| crystal | symmetry | case | theory | volume per atom [Å³/atom] | observed |
|---|---|---|---|---|---|
| Ge4Si7C | P3m1 | -1.5% biaxial strain in the (0001) plane | LDA | 18.4 | - |
| fluorite americium(IV) oxide | - | - | LDA+U | 12.7 | volume = 12.95 Å³/atom (diffraction) |
| Co5Al4 | I4/mmm | - | r2SCAN | 12.3 | - |
| Pb4Bi4Se5Te5 | Pm | +2.4% biaxial strain in the (001) plane | rev-vdW-DF2 | 32.4 | - |
| Ca4Sb2S | I-42d | - | HSE06 | 28.5 | - |
| Sn3Si3C4Ge2 | Cm | -1.6% biaxial strain in the (001) plane | PBEsol | 16.0 | - |
| Ta2Cr | I4/mmm | +1% uniaxial strain along [110] | HSEsol+SOC | 15.5 | - |
| Ba2Zn7Cd | P-4m2 | - | PBEsol | 21.9 | - |
| W2Re3S6Se4 | Cm | at 2 GPa | rev-vdW-DF2 | 18.2 | - |
| ZrPtSi | Pnma | +2.4% uniaxial strain along [100] | MACE-MPA-0 (machine-learned potential) | 16.7 | unstrained ZrPtSi (Pnma): volume = 16.17 Å³/atom (295 K, diffraction) |
| PdAu2Sn4 | R-3m | - | r2SCAN | 23.0 | - |
| BaIrRh2In4 | R-3m | - | r2SCAN | 22.6 | - |